| Crystal | Space group | Case | experiment | Method | Result |
|---|---|---|---|---|---|
| LiCl (lithium chloride) | R-3m, No. 166 | Zn-for-Li substitution, under +1% of biaxial strain in the (111) plane, 1 in 16 | undoped LiCl (Fm-3m): band gap 9.4 eV | DFT (PBEsol) | calculated largest E_g near the Fermi energy 3.684 eV; calculated energy gap between occupied and unoccupied states 0.153 eV |
| PtPdSi2 | Pmc21 | (010) surface, 12.2 Å film | - | DFT (PBE) | density of electronic states g(E) within roughly 0.2 eV on either side of the Fermi level 0.448 states/eV per atom |